DFT results

compound, space group, system, theory, remark, result, observed
ScTaO4, C2/c, "(010) surface, 16.2 Å film", HSE03, -, calculated band gap 4.9 eV, -
Bi4Sb2Te5Se, No. 156, "neutral tellurium on the bismuth site (Te_{Bi}) (site 3 of 4), calculated in a cell of 36 atoms", PBE+D4, doubtful, total magnetization of the cell 0.000 μB; largest on-site spin moment 0.000 μB, -
alpha-quartz GeO2(0001) surface, No. 152, film thickness 5.6 Å, DFT (LDA), -, ionization potential (IP) 8.2 eV, -
TiSiO4, Pmn21, -, SevenNet-l3i5 (machine-learned potential), -, "Hill-averaged shear modulus GH 129.9 GPa; polycrystalline Young's modulus (Hill) 326.3 GPa; Poisson's ratio (Voigt–Reuss–Hill average) 0.256; speed of sound (longitudinal, polycrystalline) 9.776 km s⁻¹; transverse wave speed cT in a polycrystalline solid 5.600 km s⁻¹; Debye temperature from elastic constants 879.2 K", -
MnNiTe2, P-3m1, "(10-10) surface, 14.1 Å film", WC, -, electronic DOS in a window of about ±0.2 eV centered on the Fermi energy 0.541 states/eV per atom; DOS spin polarization near EF 17.86 %; largest on-site spin moment 4.101 μB, -
4H-SiC(10-10) surface, -, 10.7 Å layer with hydrogen surface passivation, DFT (LDA), -, conduction band minimum below the vacuum level 2.3 eV, -
Ta2O5, -, "(010) film, thickness of about 13 Å, with substitution of the outermost O by Se", HSE03, doubtful: this k-mesh is coarse for a metal, work function φ 4.4 eV, -
CdZnSe2, Cm, -, DFT-PBEsol, -, E_form -0.6 eV per atom, -
PbWO4, No. 15, "neutral tungsten vacancy (V_{W}), pure-element reservoirs, 24-atom supercell", DFT-PBE, doubtful: it includes the strain energy of another functional's geometry, defect formation energy 14.1 eV, -
VCl3, R-3, "sheet, 2 layers", DFT (LDA), -, electronic DOS in a window of about ±0.2 eV centered on the Fermi energy 0.998 states/eV per atom; DOS spin polarization near EF 100 %; largest on-site spin moment 1.779 μB, -
MgHgZn2S4, P3m1, "neutral Hg vacancy, 32-atom cell", DFT-PBE, doubtful, total magnetization of the cell 0.150 μB; largest on-site spin moment 0.037 μB, -
In2SeS, -, "Sb substituting for S in a sheet, 25% Sb", vdW-DF-cx, -, work function φ 5.6 eV, -
Pb2ZrTiO6, Amm2, "(010) surface, 16.0 Å film", revPBE, doubtful: it includes the strain energy of another functional's geometry, surface energy σ 0.4 J/m², -
ordered AlAs0.75Sb0.25(010) surface, No. 8, film thickness 10.4 Å, HSE06@PBE, -, conduction band minimum below the vacuum level 4.2 eV, -
Ni4AuCuSn2, No. 166, -, BLYP, -, electronic DOS in a window of about ±0.4 eV centered on the Fermi energy 0.521 states/eV per atom, -
ZrTiSi2, Pmn21, "(100) surface, 7.4 Å film", DFT-PBEsol, -, nearest-neighbor distance averaged over all atoms 2.487 angstrom; film thickness (nucleus to nucleus) 5.701 angstrom; shortest nearest-neighbor distance 2.372 angstrom, -
ordered Ta0.4Nb0.6N, No. 5, "substitutional arsenic impurity at the nitrogen site (As_{N}) (site 1 of 3), 10% As-doped", DFT (r2SCAN), -, cell length a 10.77 angstrom; b 5.212 angstrom; c 4.211 angstrom; mean dopant-site bond length (CN = 6) 2.408 angstrom; relative variation of the volume per atom 6.369 %, -
NbTiN2, No. 164, -, DFT-PBEsol, -, V/N 10 Å³ per atom, -
ordered AlAs0.5Sb0.5, No. 115, "neutral hydrogen interstitial (H_{i}), pure-element reservoirs, 32-atom supercell", DFT-PBEsol, -, defect formation energy 1.6 eV, -
AlB3P4, No. 215, -, DFT-PBEsol, -, V/N 14 Å³ per atom, -
LaLuO3, P3m1, "(11-20) surface, 7.5 Å film", DFT-PBEsol, -, ionization potential (IP) 4.2 eV, -
MgBe3O4, No. 8, -, PBE0@PBE, -, calculated band gap 8.0 eV, -
ordered W0.5Mo0.5N(100) surface, No. 44, film thickness 4.3 Å, DFT-PBE, -, work function φ 4.2 eV, -
Mn(110) surface, No. 225, film thickness 16.1 Å, DFT-PBEsol, doubtful: it includes the strain energy of another functional's geometry, surface energy σ 3.4 J/m², -
CaCl2, No. 225, -, PET-MAD-S 1.6 (machine-learned potential), -, V/N 25 Å³ per atom, CaCl2 (Pnnm): volume = 28.09 Å³/atom (diffraction)
InGa2P2As(010) surface, No. 8, film thickness 6.0 Å, DFT-PBEsol, -, surface energy σ 0.8 J/m², -
PtNiGeSi, No. 31, -, DFT-PBEsol, -, E_form -0.5 eV per atom, -
Sn3PtS8, No. 166, -, WC, doubtful: it includes the strain energy of another functional's geometry, E_form -0.5 eV per atom, -
ordered Cs0.25Rb0.75(110) surface, No. 225, film thickness 8.0 Å, DFT (r2SCAN), "doubtful: the k-mesh, or the interpolation on it, may be too coarse", electronic DOS in a window of about ±0.2 eV centered on the Fermi energy 0.973 states/eV per atom, -
BeCl2, No. 164, "sheet, 1 layer thick", DFT (LDA), -, conduction band minimum below the vacuum level 1.6 eV, -
Al2NP, No. 156, "substitutional carbon impurity at the nitrogen site (C_{N}), 1 out of 9", DFT-PBEsol, -, cell length a 3.430 angstrom; c 5.856 angstrom; mean dopant-site bond length (CN = 4) 2.002 angstrom; relative variation of the volume per atom -0.154 %, -
MgCdZnO3, P3m1, "neutral Zn vacancy, 24-atom cell, from the pure elements", MACE-MPA-0+D3(BJ) (machine-learned potential), -, defect formation energy 4.4 eV, -